PBE+D3 predicts that a two-dimensional (2D) nanosheet of Sb2Se2Te (R-3m) (1 layer) has a theoretical band gap of 0.8 eV.

HSE06@PBE predicts that ferroelectric lithium tantalate (R3c) has a theoretical band gap of 5.6 eV. As measured, it has a band gap of 4.53 eV (powder, diffuse reflectance).

revPBE gives Na2TaNbO6 (R3) a theoretical band gap of 2.6 eV.

WC predicts that a (001)-oriented rock-salt hafnium nitride surface (9.0 Å film) has a theoretical band gap of 0.0 eV. Experimentally, bulk HfN (Fm-3m) has a band gap of 0 eV (a metal, no gap).

GGA-PBE predicts that the (100) surface of ZrTiN2 (C2/m) (20.0 Å film) has a theoretical band gap of 0.0 eV.

r²SCAN predicts that a (110)-oriented Zr2HfN3 surface (I4/mmm) (6.8 Å film) has a theoretical band gap of 0.0 eV.

HSE predicts that a (11-20)-oriented slab of SnMgCTe (about 8 Å thick (on the ordered crystal's own axes), with Se for the outermost Te) has a theoretical band gap of 0.3 eV.

HSE predicts that a (110)-oriented chalcopyrite-type zinc tin antimonide surface (6.8 Å film) has a theoretical band gap of 0.3 eV. As measured, bulk ZnSnSb2 (I-42d) has a band gap of 0.4 eV.

HSE06@PBE predicts that In4AlP4Sb (I-4) has a theoretical band gap of 1.5 eV.

HSE06@PBE predicts that HfAg2BaO4 (C2/m) has a theoretical band gap of 3.3 eV.

DFT-LDA predicts that iron (Fm-3m) (remark: doubtful) has a theoretical band gap of 0.0 eV. Experiment gives Fe (Im-3m) a band gap of 0 eV (a metal, no gap).

DFT-LDA gives a two-dimensional (2D) nanosheet of BiSbSeTe2 (R3m) (2 layers) a theoretical band gap of 0.4 eV.

HSE predicts that a (110)-oriented anatase-type zirconia surface (I41/amd) (7.1 Å film) has a theoretical band gap of 4.8 eV. In experiments on bulk ZrO2 (P21/c), the band gap is 5.5 eV.

GW (G₀W₀@PBEsol) predicts that SnGeSi2O8 (P-1) has a theoretical band gap of 4.7 eV.

DFT-LDA gives PtHgSi2 (P-3m1) a theoretical band gap of 0.0 eV.

DFT-LDA gives a two-dimensional (2D) nanosheet of Re3Se4Cl (P-1) (2 layers) a theoretical band gap of 1.1 eV. As measured, bulk Re3Se4Cl (P-1) has a band gap of 1.58 eV (scanning tunnelling spectroscopy).

HSE06@PBE gives a two-dimensional (2D) nanosheet of SnGeS2 (Pmc21) (1 layer) a theoretical band gap of 2.1 eV.

HSE gives 1T-HfS2 (P-3m1) a theoretical band gap of 1.7 eV. In the lab, it shows a band gap of 1.96 eV.

HSE06@PBE gives a sheet of PbSe (Cmcm) (2 layers) a theoretical band gap of 1.6 eV. Measurements on bulk PbSe (Fm-3m) find a band gap of 0.28 eV (direct).

GGA-PBE gives a (001)-oriented Al12Mo surface (Im-3) (3.8 Å film) a theoretical band gap of 0.0 eV.

r²SCAN predicts that IrRu (P4/mmm) has a theoretical band gap of 0.0 eV.

GGA-PBE predicts that a (010)-oriented Mg2SrBa surface (Cm) (4.1 Å film) has a theoretical band gap of 0.0 eV.

GGA-PBEsol predicts that AlBN2 (Pmc21) has a theoretical band gap of 3.9 eV.

HSE06@PBE gives GaInS2 (P-3m1) a theoretical band gap of 1.8 eV.